First-principles data

1. wurtzite InP in P6$_3$mc: DFT-HSE06 calculated least direct gap 1.48 eV [experiment: InP (P63mc): band gap = 1.42 eV (nanostructure, 300 K, photoluminescence)]
2. magnesium zirconium nitride MgZr$_5$N$_6$ in C2/m, isolated Cr solute atom: DFT-r2SCAN heat of solution of Cr -0.02 eV, heat of solution of Cr at saturation 0.67 eV, change of volume by one atom of Cr -5.2 Å³
3. thorium silicide Th$_3$Si$_2$ in P4/mbm, (310) slab: DFT-r2SCAN surface energy 1.42 J/m²
4. TlSe-type InGaSe$_2$, (110) slab: RPBE (remark: relaxed again to a volume 14% larger than its try's) adsorption energy of CO by RPBE -0.02 eV, adsorption energy of COOH by RPBE 0.94 eV, adsorption energy of CO less that of COOH by RPBE -0.96 eV
5. hafnium tin carbide Hf$_3$SnC in Cmcm: DFT-r2SCAN shear modulus 83 GPa, Young's modulus 208 GPa
6. SiAs$_4$Se$_8$ in F$\bar{4}$3m: G0W0 with spin-orbit coupling calculated band gap 1.06 eV
7. Mg$_2$Ge$_3$O$_8$ in P4$_3$32: DFT-r2SCAN formation energy -2.18 eV per atom
8. lanthanum scandium oxide La$_3$ScO$_6$ in R$\bar{3}$: DFT-HSE06 calculated band gap 5.64 eV
9. Ba$_3$Sc(BO$_3$)$_3$ in R$\bar{3}$: DFT-r2SCAN volume 13.7 Å³ per atom [experiment: Ba3Sc(BO3)3 (P63cm): volume = 13.16 Å³/atom (diffraction)]
10. IrSi$_{29}$N$_{40}$ in P1, (010) slab: DFT-r2SCAN (remark: may be polar) surface energy 2.47 J/m²
11. magnesium cadmium telluride Mg$_2$CdTe$_3$ in Cc: r2SCAN+rVV10 energy of the cheapest swap of two unlike atoms 0.00 eV
12. yttrium cobalt germanide Y$_2$Co$_3$Ge$_5$ in Ibam: DFT-r2SCAN largest atomic moment 0.93 μB, magnetisation 0.06 T, size of the spin polarisation at Fermi level 9 %, lead of parallel spins over the best other order 6 meV per magnetic atom
13. half-Heusler YNiBi in F$\bar{4}$3m, (310) slab, NM calculation: r2SCAN+rVV10 surface energy 1.49 J/m²
14. Mg8Al in I4/mmm, (301) surface: r2SCAN+rVV10 work function 3.86 eV
15. calcium tin oxide Ca$_2$SnO$_4$ in Pbam, Rh on the Sn site: the study of a defect (r2SCAN, against HSE06's band edges) defect's formation energy in mid-gap, under the growth that favours it 0.20 eV
16. cadmium gold tin selenide CdAu$_2$SnSe$_4$ in I$\bar{4}$2m: r2SCAN+rVV10 volume 27.2 Å³ per atom